Calculations on KIO4 [I41/a] with r²SCAN yield an E_form of -0.76 eV per atom. Experimentally, it has a formation enthalpy of -467.2 kJ/mol (298 K). Calculations on Tl2TeSe4 [C2/m] with r²SCAN+rVV10 yield an E_form of -0.23 eV per atom. Calculations on Ba2SrMoO6 [P21/c, #14] with r²SCANh yield a calculated energy gap of 3.46 eV. Calculations on AgScP2S6 [P-31c, #163] with r²SCAN+rVV10 yield a calculated energy gap of 2.15 eV. Calculations on Li5BiO5 [C2/m, #12] with r²SCANh yield a calculated energy gap of 3.02 eV. Calculations on V2SiO5 [Fddd] with r²SCAN+U yield a maximum altermagnetic splitting ΔE_max of 0.16 eV, a mean altermagnetic band splitting of 0.044 eV and an energy of the lowest non-altermagnetic order relative to the lowest altermagnetic order of 0.8 meV per magnetic atom. Calculations on CsCrCl3 [C2/c] with r²SCAN+rVV10 yield a maximum magnetic moment on an individual atom of 3.37 μ_B, a magnetization of 0.00 T and an energy gain of the FM state over the most stable alternative spin configuration of -57 meV per magnetic atom. Experimentally, CsCrCl3 (phase not stated) has an ordered moment of 3.2 μB (for Cr, neutron diffraction). With r²SCAN, we obtain for ScNiAl [Cmcm, #63] a net magnetic moment μ of 0.00 Bohr magnetons per atom. With r²SCAN+rVV10, we obtain for RhTe3 [P21/c, #14] a calculated density of 7.97 g/cm3, a signed distance to the hull of all other phases (positive above) of 33 meV/atom, a cohesive energy of 3.68 eV per atom and a density of states at the Fermi level of 0.48 per eV per atom. With PBE, we obtain for Zr2TiW3 [Cmcm] a calculated density of 11.60 g/cm3, a signed distance to the hull of all other phases (positive above) of 20 meV/atom, a cohesive energy of 7.23 eV per atom and a density of states at the Fermi level of 0.97 per eV per atom. With r²SCAN, we obtain for LaAcTi2O6 [R32, #155] a net magnetic moment μ of 0.20 Bohr magnetons per atom. With r²SCAN, we obtain for LiPtRhF6 [P-31c] a maximum magnetic moment on an individual atom of 1.30 μ_B, a magnetization of 0.00 T and an energy gain of the FM state over the most stable alternative spin configuration of -23 meV per magnetic atom. Calculations on SrHfF6 [Fm-3m] with r²SCAN yield a volume per atom of 21.6 Å^3/atom. Measurements on SrHfF6 (P21/c) find a volume of 15.94 Å³/atom (293 K, diffraction). Calculations on InNbO4 [P2/c] with HSE06 yield a volume per atom of 12.0 Å^3/atom. Measurements on it find a volume of 11.96 Å³/atom (diffraction). With r²SCAN+U, we obtain for Ag3FeO4 [C2/m, #12] a volume per atom of 12.8 Å^3/atom. With r²SCAN+D4, we obtain for Si2H5Cl2 [P1] a volume per atom of 16.9 Å^3/atom. Calculations on Ag2AuCl4 [Cmmm, #65] with r²SCAN+rVV10 yield a volume per atom of 22.6 Å^3/atom. With r²SCAN, we obtain for FeAlBr6 [R3, #146] a calculated direct band gap of 1.27 eV. Calculations on Li2MnOS [Imma, #74] with r²SCAN yield a calculated density of 3.16 g/cm3, a signed distance to the hull of all other phases (positive above) of 17 meV/atom and a cohesive energy of 4.09 eV per atom. With r²SCAN, we obtain for Si5O(PO4)6 (silicon oxide phosphate) [R-3, #148] a net magnetic moment μ of 0.00 Bohr magnetons per atom. With PBE, we obtain for SrY2O4 (strontium yttrate) [Cmcm, #63] a volume per atom of 15.1 Å^3/atom. Experiment gives SrY2O4 (Pnma) a volume of 14.58 Å³/atom (diffraction). Calculations on CsNaSnTe5 [I4/mcm] with r²SCAN yield a calculated density of 5.28 g/cm3, a signed distance to the hull of all other phases (positive above) of 1 meV/atom and a cohesive energy of 2.65 eV per atom. With r²SCAN+rVV10, we obtain for CaBi2HgO4 [P4/mmm, #123] an elastic shear modulus of 26 GPa and a Young's modulus (Y) of 66 GPa. With r²SCAN, we obtain for KTi4C2O3 [R-3m, #166] a calculated density of 4.61 g/cm3, a signed distance to the hull of all other phases (positive above) of 18 meV/atom, a cohesive energy of 6.38 eV per atom and a density of states at the Fermi level of 0.33 per eV per atom. Calculations on Rb2FeO3 [Fmmm, #69] with r²SCAN+U yield a net magnetic moment μ of 0.00 Bohr magnetons per atom. With r²SCAN+D4, we obtain for SbAsCl5F3 [Cm] a net magnetic moment μ of 0.00 Bohr magnetons per atom. Calculations on EuZnSn [P63mc, #186] with r²SCAN+rVV10 yield a volume per atom of 24.4 Å^3/atom. Calculations on C15 ZrCo2 [Fd-3m, #227] with PBE yield an elastic shear modulus of 76.2 GPa and a Young's modulus (Y) of 197 GPa. Calculations on LiNiO2 (lithium nickel dioxide) [C2/m, #12] (element: Li) with r²SCAN+U yield an average lithium binding energy Eb of 3.95 eV per atom, a mean deinsertion voltage from the starting composition to the Li-free host of 3.95 V, a ΔV/V0 on Li insertion (V0 = volume of the Li-free host) of 8.6 %, an energy above competing phases after complete Li removal of 133 meV/atom and an average voltage for complete lithium deintercalation of 3.95 V. With r²SCANh, we obtain for Mg2HfTiO6 [R3, #146] an E_form of -3.32 eV per atom. With r²SCAN+rVV10, we obtain for FeOCl·H2O [Aem2, #39] a maximum magnetic moment on an individual atom of 3.40 μ_B, a magnetization of 0.00 T and an energy gain of the FM state over the most stable alternative spin configuration of -459.2 meV per magnetic atom. With r²SCAN, we obtain for La2EuO2F4 [P-3m1] an E_form of -4.13 eV per atom.